DFT results

LDA predicts that TiPtGe (Pnma, orthorhombic) (on the lattice of TiNiGe) has a calculated E_gap of 0.00 eV. rVV10 predicts that SO2 (Aea2) has a minimum optical phonon frequency ω_min at the Γ point (imaginary modes negative) of 73.66 cm⁻¹. WC gives TlAsF4 (C2, monoclinic) a formation energy from the elements of -2.00 eV per atom. r2SCAN gives MgIrNiGa (I-4m2, tetragonal) a D(E) averaged from about 0.4 eV below to about 0.4 eV above EF of 0.377 states/eV per atom. r2SCAN gives YAsO3 (R3m) a minimum optical phonon frequency ω_min at the Γ point (imaginary modes negative) of 144.8 cm⁻¹, an orientation-averaged phonon thermal conductivity at 300 K of 7.812 W m⁻¹ K⁻¹, a phonon thermal conductivity perpendicular to the c-axis at 300 K of 8.463 W m⁻¹ K⁻¹ and a lattice thermal conductivity (κxx + κyy + κzz)/3 at 300 K with one isotope per element of 7.815 W m⁻¹ K⁻¹. HSEsol+SOC predicts that Rh2CuPb (Fm-3m, cubic) has a calculated E_gap of 0.00 eV. r2SCAN predicts that distrontium silicate (Sr2SiO4) (Fddd, orthorhombic) (remark: without LO-TO splitting) has an ω_max(Γ) of 902 cm⁻¹. r2SCAN gives V3Cu (Cmmm, orthorhombic) (remark: without LO-TO splitting) an ω_max(Γ) of 279 cm⁻¹. r2SCAN gives MgRhSi (P-62m, hexagonal) a D(E) averaged from about 0.2 eV below to about 0.2 eV above EF of 0.325 states/eV per atom. r2SCAN gives MgCu2SnSeTe3 (Cm, monoclinic) a formation energy from the elements of -0.43 eV per atom. PBEsol gives Hf2ZnN (P63/mmc, hexagonal) (at 6 GPa) a mean atomic volume of 14.7 Å3/atom. HSE06 gives CsMgBeCl5 (P1, triclinic) a calculated E_gap of 6.65 eV. HSE06 gives SrCr2C2 (I4/mmm, tetragonal) (+0.5% biaxial strain in the (001) plane) a minimum optical phonon frequency ω_min at the Γ point (imaginary modes negative) of 71.94 cm⁻¹. PBEsol gives Lu4NbV3Si4 (I-42m, tetragonal) (remark: doubtful: two programs disagree under PBEsol) a D(E) averaged from about 0.4 eV below to about 0.4 eV above EF of 0.799 states/eV per atom. r²SCAN-L gives HfMoN2 (P-6) a mean atomic volume of 11.6 Å3/atom. PBEsol gives PtGeTe (Pmn21, orthorhombic) (remark: without LO-TO splitting) an ω_max(Γ) of 242 cm⁻¹. LDA gives niobium(IV) sulfide (NbS2) (R-3m, rhombohedral) (at 1.5 GPa) a calculated E_gap of 0.00 eV. As measured, NbS2 (P63/mmc) at ambient pressure has a band gap of 0 eV (a metal, no gap). LDA gives Cs2SnCl3I (I4mm) a B0 of 20 GPa. PBEsol predicts that PdRh2Zn (I-4m2, tetragonal) has a B0 of 224 GPa. PET-MAD-S 1.6 (machine-learned potential) predicts that ordered CdS0.25Se0.5Te0.25 (R3m, rhombohedral) has a second-order elastic constant C44 of 31.27 GPa, an isotropic Poisson ratio (VRH) of 0.305, a longitudinal sound speed in the polycrystalline material of 3.854 km/s, a transverse sound velocity vt of the polycrystalline aggregate of 2.043 km/s and a Debye temperature derived from elastic moduli of 237.5 K. vdW-DF predicts that ordered SrCo3Al0.5Ga1.5 (P-6m2, hexagonal) has a net magnetization of 0.34 Bohr magnetons per atom. r2SCAN gives Y2ScAlO6 (R-3) a hole effective mass mh* harmonically averaged over directions of 0.999 m₀. HSE06 gives ScIrRhSi2 (I-4m2) a second-order elastic constant C33 of 339.5 GPa, a second-order elastic constant C44 of 83.85 GPa, an isotropic Poisson ratio (VRH) of 0.277, a longitudinal sound speed in the polycrystalline material of 6.194 km/s, a transverse sound velocity vt of the polycrystalline aggregate of 3.443 km/s and a Debye temperature derived from elastic moduli of 459.1 K. HSE06 predicts that Ba2Cu3 (R-3m, rhombohedral) has a B0 of 25 GPa.